r2SCAN meta-GGA run on BeZn2MgO4 (I-42m) finished: highest phonon frequency = 805 cm-1, highest longitudinal phonon frequency at gamma = 805 cm-1, mean phonon frequency = 408 cm-1, Debye temperature of the mean phonon frequency = 782 K, widest phonon gap = 59 cm-1, zero point energy = 75.8 meV/atom
r2SCAN meta-GGA run on Mo2C (Pnnm) finished: highest phonon frequency = 692 cm-1, mean phonon frequency = 329 cm-1, Debye temperature of the mean phonon frequency = 631 K, widest phonon gap = 249 cm-1, zero point energy = 61.2 meV/atom, isochoric specific heat at 298 K = 0.289 J/(g K); vs expt.: MoC0.5 (α-Mo2C, orthorhombic, Pbcn): Debye temperature 473 K (calorimetric, carbon ordered, low-temperature heat capacity)
r2SCAN+rVV10 run on Cu2HgSnTe2S2 (C2) (remark: may be too low, without LO-TO splitting) finished: highest phonon frequency = 321 cm-1
r2SCAN+U run on CrAlNiO4 (P4122) finished: highest phonon frequency = 810 cm-1, highest longitudinal phonon frequency at gamma = 807 cm-1, mean phonon frequency = 430 cm-1, Debye temperature of the mean phonon frequency = 824 K, widest phonon gap = 61 cm-1, zero point energy = 79.9 meV/atom
r2SCAN+U run on CoCuO3 (R-3) finished: highest phonon frequency = 640 cm-1, mean phonon frequency = 419 cm-1, Debye temperature of the mean phonon frequency = 804 K, widest phonon gap = 28 cm-1, zero point energy = 78.0 meV/atom, isochoric specific heat at 298 K = 0.518 J/(g K)
r2SCAN+U run on CoNiFrF6 (Imma) finished: highest phonon frequency = 595 cm-1, highest longitudinal phonon frequency at gamma = 579 cm-1, mean phonon frequency = 249 cm-1, Debye temperature of the mean phonon frequency = 478 K, widest phonon gap = 10 cm-1, zero point energy = 46.4 meV/atom
r2SCAN meta-GGA run on K2SnN6H12 (R-3) finished: highest phonon frequency = 3507 cm-1, mean phonon frequency = 1075 cm-1, Debye temperature of the mean phonon frequency = 2062 K, widest phonon gap = 1845 cm-1, zero point energy = 199.9 meV/atom, isochoric specific heat at 298 K = 0.953 J/(g K)
r2SCAN meta-GGA run on MgCo2S4 (Fd-3m) finished: highest phonon frequency = 440 cm-1, mean phonon frequency = 279 cm-1, Debye temperature of the mean phonon frequency = 535 K, widest phonon gap = 15 cm-1, zero point energy = 51.8 meV/atom, isochoric specific heat at 298 K = 0.550 J/(g K)
r2SCAN+U run on WP3O9 (Cc) finished: highest phonon frequency = 1336 cm-1, mean phonon frequency = 532 cm-1, Debye temperature of the mean phonon frequency = 1020 K, widest phonon gap = 172 cm-1, zero point energy = 98.9 meV/atom, isochoric specific heat at 298 K = 0.481 J/(g K)
r2SCAN+U run on orthorhombic VTbO3 finished: highest phonon frequency = 676 cm-1, mean phonon frequency = 351 cm-1, Debye temperature of the mean phonon frequency = 674 K, widest phonon gap = 54 cm-1, zero point energy = 65.3 meV/atom, isochoric specific heat at 298 K = 0.373 J/(g K)
r2SCAN+rVV10 run on MnRbSb (P4/nmm) finished: highest phonon frequency = 197 cm-1, highest longitudinal phonon frequency at gamma = 197 cm-1, mean phonon frequency = 109 cm-1, Debye temperature of the mean phonon frequency = 210 K, widest phonon gap = 10 cm-1, zero point energy = 20.3 meV/atom
r2SCAN meta-GGA run on Ga6Fe6Y (Immm) finished: highest phonon frequency = 303 cm-1, mean phonon frequency = 185 cm-1, Debye temperature of the mean phonon frequency = 356 K, widest phonon gap = 0 cm-1, zero point energy = 34.5 meV/atom, isochoric specific heat at 298 K = 0.358 J/(g K)
r2SCAN meta-GGA run on BiSc4S2 (Cmcm) finished: highest phonon frequency = 390 cm-1, mean phonon frequency = 203 cm-1, Debye temperature of the mean phonon frequency = 389 K, widest phonon gap = 52 cm-1, zero point energy = 37.8 meV/atom, isochoric specific heat at 298 K = 0.351 J/(g K)
r2SCAN+rVV10 run on Ga2TeS2 (Cc) finished: highest phonon frequency = 412 cm-1, highest longitudinal phonon frequency at gamma = 412 cm-1, mean phonon frequency = 190 cm-1, Debye temperature of the mean phonon frequency = 365 K, widest phonon gap = 29 cm-1, zero point energy = 35.4 meV/atom
r2SCAN+rVV10 run on NiN2Se2 (C2/m) (remark: may be too low, without LO-TO splitting) finished: highest phonon frequency = 2397 cm-1
r2SCAN+rVV10 run on Ag2BaGeSeS3 (P1) finished: highest phonon frequency = 407 cm-1, highest longitudinal phonon frequency at gamma = 407 cm-1, mean phonon frequency = 159 cm-1, Debye temperature of the mean phonon frequency = 305 K, widest phonon gap = 83 cm-1, zero point energy = 29.6 meV/atom
r2SCAN meta-GGA run on CoLaN3 (P-1) finished: highest phonon frequency = 1827 cm-1, highest longitudinal phonon frequency at gamma = 1827 cm-1, mean phonon frequency = 404 cm-1, Debye temperature of the mean phonon frequency = 775 K, widest phonon gap = 1033 cm-1, zero point energy = 75.1 meV/atom
r2SCAN meta-GGA run on CuKSe (P63/mmc) finished: highest phonon frequency = 219 cm-1, highest longitudinal phonon frequency at gamma = 211 cm-1, mean phonon frequency = 126 cm-1, Debye temperature of the mean phonon frequency = 242 K, widest phonon gap = 0 cm-1, zero point energy = 23.5 meV/atom
r2SCAN meta-GGA run on Cr2GaNaO8 (C2/m) finished: highest phonon frequency = 1067 cm-1, highest longitudinal phonon frequency at gamma = 1067 cm-1, mean phonon frequency = 410 cm-1, Debye temperature of the mean phonon frequency = 787 K, widest phonon gap = 308 cm-1, zero point energy = 76.3 meV/atom
r2SCAN+rVV10 run on TiSe3 (P21/m) (remark: may be too low, without LO-TO splitting) finished: highest phonon frequency = 344 cm-1
r2SCAN meta-GGA run on Zn2SrBaO2Se2 (P3m1) finished: highest phonon frequency = 600 cm-1, highest longitudinal phonon frequency at gamma = 600 cm-1, mean phonon frequency = 193 cm-1, Debye temperature of the mean phonon frequency = 370 K, widest phonon gap = 124 cm-1, zero point energy = 35.8 meV/atom
r2SCAN meta-GGA run on AgS2O7 (P-1) finished: highest phonon frequency = 1340 cm-1, mean phonon frequency = 492 cm-1, Debye temperature of the mean phonon frequency = 945 K, widest phonon gap = 233 cm-1, zero point energy = 91.6 meV/atom, isochoric specific heat at 298 K = 0.573 J/(g K)
r2SCAN+rVV10 run on MgCaSrAsP (Cmc21) finished: highest phonon frequency = 376 cm-1, highest longitudinal phonon frequency at gamma = 376 cm-1, mean phonon frequency = 182 cm-1, Debye temperature of the mean phonon frequency = 349 K, widest phonon gap = 12 cm-1, zero point energy = 33.8 meV/atom
r2SCAN meta-GGA run on Pd2SrSi2 (I4/mmm) finished: highest phonon frequency = 298 cm-1, mean phonon frequency = 172 cm-1, Debye temperature of the mean phonon frequency = 331 K, widest phonon gap = 72 cm-1, zero point energy = 32.1 meV/atom, isochoric specific heat at 298 K = 0.327 J/(g K)
r2SCAN meta-GGA run on B20 FeGe finished: highest phonon frequency = 287 cm-1, mean phonon frequency = 180 cm-1, Debye temperature of the mean phonon frequency = 346 K, widest phonon gap = 0 cm-1, zero point energy = 33.5 meV/atom, isochoric specific heat at 298 K = 0.363 J/(g K); vs expt.: Debye temperature 390 K (cubic B20, single crystal, calorimetric, low-temperature specific heat)
r2SCAN+U run on huanghoite-(Ce) (BaCeC2O6F) finished: highest phonon frequency = 1541 cm-1, highest longitudinal phonon frequency at gamma = 1539 cm-1, mean phonon frequency = 493 cm-1, Debye temperature of the mean phonon frequency = 947 K, widest phonon gap = 306 cm-1, zero point energy = 91.8 meV/atom
r2SCAN meta-GGA run on alpha-Hf finished: highest phonon frequency = 160 cm-1, mean phonon frequency = 107 cm-1, Debye temperature of the mean phonon frequency = 205 K, widest phonon gap = 0 cm-1, zero point energy = 19.8 meV/atom, isochoric specific heat at 298 K = 0.136 J/(g K); vs expt.: Debye temperature 252 K (hex)
r2SCAN meta-GGA run on PtBa (P63/mmc) finished: highest phonon frequency = 145 cm-1, mean phonon frequency = 78 cm-1, Debye temperature of the mean phonon frequency = 150 K, widest phonon gap = 0 cm-1, zero point energy = 14.6 meV/atom, isochoric specific heat at 298 K = 0.148 J/(g K)
r2SCAN+rVV10 run on C8H16Ba2O14 (P-1) finished: highest phonon frequency = 3600 cm-1, highest longitudinal phonon frequency at gamma = 3600 cm-1, mean phonon frequency = 1017 cm-1, Debye temperature of the mean phonon frequency = 1951 K, widest phonon gap = 1381 cm-1, zero point energy = 189.2 meV/atom
r2SCAN+rVV10 run on InBr3 (C2/m) finished: highest phonon frequency = 226 cm-1, highest longitudinal phonon frequency at gamma = 225 cm-1, mean phonon frequency = 114 cm-1, Debye temperature of the mean phonon frequency = 218 K, widest phonon gap = 0 cm-1, zero point energy = 21.2 meV/atom
r2SCAN meta-GGA run on InMgY (P-62m) finished: highest phonon frequency = 285 cm-1, mean phonon frequency = 146 cm-1, Debye temperature of the mean phonon frequency = 280 K, widest phonon gap = 31 cm-1, zero point energy = 27.2 meV/atom, isochoric specific heat at 298 K = 0.313 J/(g K)
r2SCAN+rVV10 run on V2WSe4S2 (P3m1) (remark: has imaginary modes; may be too low, without LO-TO splitting) finished: highest phonon frequency = 422 cm-1